First-principles data

Calculations on FePtNi2 (Pmm2) with EAM (force field) (remark: without LO-TO splitting) yield a highest-frequency Γ mode without LO–TO splitting of 290 cm-1. With PET-OMAD-S+D3(BJ) (machine-learned potential), we obtain for GaB5N6 (P-62m) (remark: without LO-TO splitting) a highest-frequency Γ mode without LO–TO splitting of 1476 cm-1. Calculations on Ti2WN3 (Immm) with SevenNet-l3i5 (machine-learned potential) (remark: without LO-TO splitting) yield a highest-frequency Γ mode without LO–TO splitting of 491 cm-1. Calculations on InN (F-43m) with LDA (remark: without LO-TO splitting) yield a highest-frequency Γ mode without LO–TO splitting of 468 cm-1. In the lab, InN (F-43m) shows a highest zone-centre phonon of 457 cm⁻¹ (film, Raman scattering). With GFN1-xTB (tight binding), we obtain for 2H-WSSe (P63mc) (+1% biaxial strain in the (0001) plane) (remark: doubtful: it relaxed to a cell whose proportions differ from the given one's by over 8%; without LO-TO splitting) a highest-frequency Γ mode without LO–TO splitting of 415 cm-1. Measurements on WSSe (P3m1) find a highest zone-centre phonon of 422 cm⁻¹ (film, 1 layer, 10 K, Raman). With PET-OMat-S (machine-learned potential), we obtain for ordered Sc0.875Ga0.125N (R-3m) (remark: without LO-TO splitting) a highest-frequency Γ mode without LO–TO splitting of 644 cm-1. With EAM (force field), we obtain for PtCu6 (R-3m) (remark: without LO-TO splitting) a highest-frequency Γ mode without LO–TO splitting of 271 cm-1. With LDA, we obtain for Zn3S2Te (I-4m2) (-4.5% biaxial strain in the (001) plane) (remark: without LO-TO splitting) a highest-frequency Γ mode without LO–TO splitting of 357 cm-1. Calculations on hexagonal MoSi2 (+3% isotropic strain within the (0001) plane) with PET-OMat-S (machine-learned potential) (remark: without LO-TO splitting) yield a highest-frequency Γ mode without LO–TO splitting of 414 cm-1. Measurements on unstrained MoSi2 (I4/mmm) find a highest zone-centre phonon of 440 cm⁻¹ (Raman scattering). With LDA, we obtain for a two-dimensional structure of MgZnPI (+2% in-plane uniaxial strain perpendicular to the shortest lattice vector) (remark: without LO-TO splitting) a highest-frequency Γ mode without LO–TO splitting of 436 cm-1. Calculations on TaSnC2 (P-4m2) with PBEsol (remark: without LO-TO splitting) yield a highest-frequency Γ mode without LO–TO splitting of 642 cm-1. Calculations on ordered Mg0.5Zn0.5O (R3m) (-3% isotropic strain within the (0001) plane) with PBE (remark: without LO-TO splitting) yield a highest-frequency Γ mode without LO–TO splitting of 553 cm-1. With rVV10, we obtain for GeSb2S4 (I-4m2) (remark: without LO-TO splitting) a highest-frequency Γ mode without LO–TO splitting of 212 cm-1. With LDA, we obtain for ZnGa2S2Se2 (Cmm2) (remark: without LO-TO splitting) a highest-frequency Γ mode without LO–TO splitting of 335 cm-1. Calculations on C15 HfNi2 (Fd-3m) with PBE (remark: without LO-TO splitting) yield a highest-frequency Γ mode without LO–TO splitting of 342 cm-1. With LDA, we obtain for 1T-NbSe2 (P-3m1) (remark: without LO-TO splitting) a highest-frequency Γ mode without LO–TO splitting of 312 cm-1. With SevenNet-l3i5 (machine-learned potential), we obtain for CaCd2ZnO4 (P3m1) (remark: without LO-TO splitting) a highest-frequency Γ mode without LO–TO splitting of 501 cm-1. Calculations on CuSbOS (R3m) (under 4 GPa pressure) with PBE (remark: without LO-TO splitting) yield a highest-frequency Γ mode without LO–TO splitting of 317 cm-1. With PET-OMat-S (machine-learned potential), we obtain for Mn3Co3Ni2N2 (P-4m2) (remark: without LO-TO splitting) a highest-frequency Γ mode without LO–TO splitting of 631 cm-1. Calculations on argutite (GeO2) with PBE (remark: without LO-TO splitting) yield a highest-frequency Γ mode without LO–TO splitting of 787 cm-1. As measured, it has a highest zone-centre phonon of 870 cm⁻¹ (rutile, single crystal, B2g, Raman). With PBE, we obtain for AgBiS2 (R-3m) (remark: without LO-TO splitting) a highest-frequency Γ mode without LO–TO splitting of 239 cm-1. With MACE-MPA-0 (machine-learned potential), we obtain for Tl2Te5 (I4/m) (remark: without LO-TO splitting) a highest-frequency Γ mode without LO–TO splitting of 135 cm-1. With PBEsol, we obtain for LuTaO4 (P-4m2) (under 10 GPa pressure) (remark: without LO-TO splitting) a highest-frequency Γ mode without LO–TO splitting of 701 cm-1. With r2SCAN, we obtain for NiRu (P4/mmm) (remark: without LO-TO splitting) a highest-frequency Γ mode without LO–TO splitting of 235 cm-1. Calculations on trigonal Te (P3_121) ((10-10)-plane biaxial strain: +1.5%, cell clamped out of plane) with PBE (remark: without LO-TO splitting) yield a highest-frequency Γ mode without LO–TO splitting of 130 cm-1. Experimentally, unstrained Te (P3221) has a highest zone-centre phonon of 142 cm⁻¹ (Raman). Calculations on Ge2Si (C2/m) ((001)-plane biaxial strain: +1%, cell clamped out of plane) with GFN1-xTB (tight binding) (remark: without LO-TO splitting) yield a highest-frequency Γ mode without LO–TO splitting of 364 cm-1. With GFN1-xTB (tight binding), we obtain for CGeSi14 (P-42m) (remark: without LO-TO splitting) a highest-frequency Γ mode without LO–TO splitting of 485 cm-1. With MACE-MPA-0 (machine-learned potential), we obtain for Cu2HgSnO4 (I-42m) (remark: doubtful: it relaxed to a cell whose proportions differ from the given one's by over 8%; without LO-TO splitting) a highest-frequency Γ mode without LO–TO splitting of 473 cm-1. Calculations on ordered CsCl0.5Br0.5 (P4/mmm) ((001)-plane biaxial strain: +3%, cell clamped out of plane) with PBEsol (remark: without LO-TO splitting) yield a highest-frequency Γ mode without LO–TO splitting of 79 cm-1. With GFN1-xTB (tight binding), we obtain for cubic TiS2 (under 6 GPa pressure) (remark: without LO-TO splitting) a highest-frequency Γ mode without LO–TO splitting of 380 cm-1. Calculations on TaNbRu5Rh (Pmm2) with PET-OMat-S (machine-learned potential) (remark: without LO-TO splitting) yield a highest-frequency Γ mode without LO–TO splitting of 197 cm-1. With PBEsol, we obtain for a two-dimensional structure of H2FeO2 (under an in-plane biaxial strain of +1%) (remark: without LO-TO splitting) a highest-frequency Γ mode without LO–TO splitting of 3671 cm-1.